First-principles data

Mg2HfZrNi4 intermetallic (Cmmm) | PET-OMat-S (machine-learned potential) | volume per atom 15.2 Å³ per atom
Ta3V2Mo3 (Immm), (010) surface, 9.0 Å film | r2SCAN+SOC | calculated energy band gap 0.00 eV
MoB (I41/amd) | r²SCAN | near-Fermi-level density of states (DOS, window half-width ≈ 0.2 eV) 0.320 states/eV per atom
iron indium selenide (I-42m) | MS-B86bl | maximum site-projected spin moment 3.388 μB
NbCrN (niobium chromium nitride) (P4/nmm), neutral N self-interstitial, 24-atom simulation cell | HSE12 | near-Fermi-level density of states (DOS, window half-width ≈ 0.4 eV) 0.233 states/eV per atom
magnesium germanium nitride (P2_1/c) | GGA-PBEsol | calculated energy band gap 2.41 eV [observed: MgGeN2 (Pna21): band gap 4.28 eV (film, optical transmittance)]
Li2Ba2ThS5 (lithium barium thorium sulfide) (C2/m), (100)-oriented surface, 12.0 Å slab | r²SCAN | calculated energy band gap 2.40 eV
hexagonal barium titanate (P6_3/mmc) | HSE | calculated widest gap in the density of states around E_F 3.363 eV | calculated occupied-unoccupied gap 3.363 eV [observed: BaTiO3 (P4mm): band gap 3.2 eV (undoped)]
BaMg2Au intermetallic (R3m), (11-20)-oriented surface, 4.8 Å slab | AM05 (remark: doubtful: it includes the strain energy of another functional's geometry) | surface energy γ 0.73 J/m^2
VMn2Zn intermetallic (P4/mmm), neutral vanadium on the Zn site, supercell size: 32 atoms, reference: pure elements | GGA-PBEsol (remark: doubtful) | formation enthalpy -0.50 eV
Sc4Os7Ge6 (scandium osmium germanide) (Im-3m), neutral vacancy on the Sc sublattice, supercell size: 34 atoms, reference: pure elements | GGA-PBEsol | formation enthalpy 4.44 eV
Pd12CuIn3 intermetallic (P4/mmm), Cd-on-Pd substitution (site 1 of 5), 1 in every 24 substituted | r²SCAN | near-Fermi-level density of states (DOS, window half-width ≈ 0.4 eV) 0.665 states/eV per atom
θ-alumina (C2/m), Au-on-Al substitution (6-fold site), 1 in every 12 substituted | HSE (remark: doubtful) | calculated widest gap in the density of states around E_F 3.080 eV [observed: undoped Al2O3 (θ, C2/m): band gap 7.4 eV]
RhPtSi (rhodium platinum silicide) (F-43m), Ir-on-Pt substitution, 1 in every 8 substituted | r²SCAN | near-Fermi-level density of states (DOS, window half-width ≈ 0.4 eV) 0.351 states/eV per atom
Ca2MgAu3Al4 intermetallic (P-4m2) | r²SCAN | near-Fermi-level density of states (DOS, window half-width ≈ 0.4 eV) 0.464 states/eV per atom
CaAu2Si2 (calcium gold silicide) (I4/mmm) | r2SCAN+SOC | near-Fermi-level density of states (DOS, window half-width ≈ 0.4 eV) 0.278 states/eV per atom
barium disilicide (R-3m), Sr-on-Ba substitution, 1 in every 8 substituted | GGA-PBEsol | substitutional energy -0.05 eV
Cu4SnSb (copper tin antimonide) (F-43m), As-on-Sn substitution, 1 in every 4 substituted | BEEF-vdW (remark: doubtful: it includes the strain energy of another functional's geometry) | substitutional energy 0.35 eV
Heusler MnRu2Ga (Fm-3m) | GGA-PBEsol (remark: not the ground state) | volume per atom 12.9 Å³ per atom
Y2Sc3In3N8 (yttrium scandium indium nitride) (Cmm2), neutral vacancy on the N sublattice (next to 3 In, 1 Sc and 2 Y), supercell size: 32 atoms, reference: pure elements | r²SCAN | formation enthalpy 2.45 eV
ordered LiCl0.75Br0.25 (Pm-3m), Pb-on-Li substitution (next to 6 Cl), 1 in every 32 substituted | SCAN | net magnetic moment of the simulation cell (spin only) 1 μB | maximum site-projected spin moment 0.232 μB
TiVAs (titanium vanadium arsenide) (P4/nmm), (100)-oriented surface, 5.3 Å slab | vdW-DF2 (remark: doubtful: it includes the strain energy of another functional's geometry) | surface energy γ 1.57 J/m^2
Y2Pd5Cu5 intermetallic (Pmmm), Zr-on-Y substitution (18-fold site), 1 in every 4 substituted | optB88-vdW (remark: doubtful: it includes the strain energy of another functional's geometry) | substitutional energy 1.44 eV
PtSbSe (Pmn2_1), (100)-oriented surface, 10.2 Å slab | SCAN+rVV10 | near-Fermi-level density of states (DOS, window half-width ≈ 0.2 eV) 0.407 states/eV per atom